First-principles data

1. HNiS2 [Pmn21]: r²SCAN+D3(BJ) density ρ 3.612 g cm⁻³, mean distance to the closest neighbouring atom 1.786 Å, length of lattice vector a 3.285 Å, lattice parameter b 7.167 Å, lattice constant c 4.836 Å, mean Ni-site bond distance (CN = 6) 2.298 Å
2. CoNiPt4 [P4/nmm], under +1.5% shear between [110] and [001]: DFT-PBEsol mean distance to the closest neighbouring atom 2.580 Å, shortest bond length from Pt to its first coordination sphere 2.573 Å, longest center-to-vertex distance in the Pt coordination polyhedron 2.864 Å
3. CdZr2Mo [P4/mmm]: PET-OMat-S (machine-learned potential) compression modulus 98 GPa
4. Ti4RuFe3 [I4/mmm], at 6 GPa: DFT-r2SCAN cell volume per atom 13 A^3/atom
5. CdS3Se2Zn4 [I-4m2]: DFT-PBEsol length of lattice vector a 3.917 Å, lattice constant c 27.99 Å, density ρ 4.859 g cm⁻³, mean distance to the closest neighbouring atom 2.384 Å
6. N4Zr5 [R-3m]: PET-MAD-S 1.6 (machine-learned potential) cell volume per atom 14 A^3/atom
7. C15 Ir2Sc: mBEEF cell volume per atom 16 A^3/atom; vs experiment: volume = 16.53 Å³/atom (diffraction)
8. Mn4MoTi [F-43m]: PET-OMat-S (machine-learned potential) G_Hill 61.06 GPa, Young's modulus E in the Hill approximation 166.7 GPa, stiffness matrix element C11 272.9 GPa, stiffness matrix element C12 171.5 GPa, stiffness matrix element C44 69.14 GPa, Voigt-Reuss-Hill Poisson ratio ν_VRH 0.365
9. MoNb4Ti [F-43m], cell parameters taken from TiV4Mo: TPSS density of states N(E) averaged over approximately EF ± 0.2 eV 0.712 states/eV per atom
10. Si2Ti2V [P4/mbm]: DFT-PBEsol formation energy per atom -0.8 eV atom⁻¹
11. MnPtSSe3 [Pm], up-up-down magnetic order: optB86b-vdW magnetic moment 0.1 μB/atom
12. HgNa2SSe3Si [Cm], cell parameters taken from Ag2HgSiSSe3: DFT-HSE06 strong-absorption edge at α = 10 × 10⁴ cm⁻¹ 2.948 eV, 589 nm reflectivity 18.18 %, refractive index at 589 nm 2.487, extinction coefficient κ (λ = 589 nm) 0.001, refractive index at 193 nm 2.312, extinction coefficient κ (λ = 193 nm) 1.036
13. Hf2Pt6Sc3Ta [Cmmm]: DFT-HSE06 theoretical bandgap energy 0.0 eV
14. CaSeTeZn [R3m]: AM05 formation energy per atom -0.8 eV atom⁻¹
15. Ag3Cu4Ni [P2/m]: EAM (force field) compression modulus 116 GPa
16. Ga2Li2Se3Te [C2]: DFT-r2SCAN me* 0.28 m₀
17. Co3Mo3Pt2 [Pmm2]: DFT-r2SCAN magnetic moment 0.7 μB/atom
18. rhombohedral S [R-3], +1.5% biaxial strain in the (0001) plane: HSE06+D3 theoretical direct band gap 3.479 eV, E_strain 0.411 meV atom⁻¹, ⟨σ∥⟩ (tension positive) 0.220 GPa
19. O6P4S [P21/c], under 3 GPa: PBEsol+D3(BJ) theoretical direct band gap 2.841 eV
20. Fe2Ta3Zr2 [C2/m], under biaxial strain of +1.2% in the (001) plane: DFT-r2SCAN length of lattice vector a 10.68 Å, lattice parameter b 3.169 Å, lattice constant c 7.757 Å, density ρ 11.32 g cm⁻³, mean distance to the closest neighbouring atom 2.499 Å, shortest bond length from Zr to its first coordination sphere 2.668 Å
21. CuZnHgBSe4 [I-4], -1% uniaxial strain along [100]: DFT-r2SCAN me* 0.09 m₀
22. Hf2Co3Si [P63/mmc]: DFT-PBEsol (remark: without LO-TO splitting) highest phonon wavenumber at q = 0 (without LO–TO splitting) 410 cm^-1
23. LaZnAl2Ge [I4mm]: optB86b-vdW (remark: doubtful: it includes the strain energy of another functional's geometry) formation energy per atom -0.5 eV atom⁻¹
24. Sr2SnO4 [P42/ncm], -1% uniaxial strain along [001]: DFT-HSE06 theoretical bandgap energy 4.6 eV; vs experiment: unstrained Sr2SnO4 (Cmce): optical gap = 4.6 eV (roughly, at an unstated temperature, by optical absorption)